First-principles data

formula & symmetry & case & functional & remark & work function [eV] & observed \\
\hline
ZrSeTe & P$\bar{3}$m1 & nanosheet, 2 ML & PBE+D2 & - & 5.0 & - \\
TiPtSe$_{2}$Te$_{2}$ & - & nanosheet & DFT-PBEsol & doubtful & 5.0 & - \\
Rh & - & (311)-oriented film, ~11 Å thick & DFT-PBEsol & - & 5.0 & - \\
(001)-oriented Hf$_{2}$ZrC$_{3}$ surface & Immm & film thickness 14.7 Å & DFT-PBEsol & - & 3.7 & - \\
GeBi$_{2}$Te$_{4}$ & - & neutral Bi$_\text{Te}$ (6-fold site) in a sheet, +1% in-plane biaxial strain, 28-atom supercell & PW91 & - & 5.0 & - \\
Fe2Ni & P-3m1 & (10-11) surface, 5.9 Å film & DFT-PBEsol & - & 5.0 & - \\
HfZrNbN3 & Imm2 & (010) surface, 8.9 Å film & DFT-PBEsol & - & 2.5 & - \\
(101)-oriented LaRu$_{2}$P$_{2}$ surface & I4/mmm & film thickness 7.5 Å & r²SCAN+rVV10 & - & 4.7 & - \\
(111)-oriented Ag surface & - & film thickness 7.2 Å & RPBE & - & 4.2 & work function 4.56 eV ((111) face) \\
IrSbS & Pmn21 & (100) surface, 7.7 Å film & revPBE & - & 4.6 & - \\
(110)-oriented Ti$_{2}$CuAl surface & Pmmm & film thickness 6.9 Å & DFT-PBEsol & - & 4.4 & - \\
(110)-oriented NbNiSi surface & F$\bar{4}$3m & film thickness 7.9 Å & DFT-PBEsol & - & 4.8 & - \\
(100)-oriented ThCr2Si2-type ScCo$_{2}$Si$_{2}$ surface & - & film thickness 3.7 Å & DFT-PBE & - & 4.5 & - \\
TiMoTe$_{4}$ & Pmn2$_{1}$ & nanosheet, 1 ML & rev-vdW-DF2 & doubtful & 5.2 & - \\
Ag$_{2}$In$_{5}$ & - & (001)-oriented film, ~7 Å slab cut parallel to the {210} planes of the cubic parent structure & DFT-PBEsol & - & 4.2 & - \\
Ta2NbC3 & Immm & (010) surface, 4.4 Å film & DFT-PBEsol & - & 3.4 & - \\
FeS & - & nanosheet & DFT (LDA) & - & 5.1 & - \\
HfTiN & Pmn21 & (100) surface, 7.8 Å film & DFT-PBE & - & 3.2 & - \\
WP & - & (11-20) film, about 10 Å thick, with Sb for the outermost P & DFT-PBEsol & - & 4.6 & - \\
HfSeTe & P3m1 & nanosheet, 1 ML & MS2 & - & 4.9 & - \\
(100)-oriented BaCoNiAs$_{2}$ surface & I$\bar{4}$m2 & film thickness 7.9 Å & DFT (LDA) & - & 3.5 & - \\
(10$\bar{1}$0)-oriented FeSb surface & P6$_{3}$/mmc & film thickness 13.7 Å & DFT-PBE & - & 4.4 & - \\
(010)-oriented ordered Hf$_{0.5}$Zr$_{0.5}$N surface & C2/m & film thickness 4.8 Å & DFT-PBE & - & 3.5 & - \\
TaS2 & - & sheet, under +4% of biaxial strain in its plane & DFT-PBE & - & 6.0 & - \\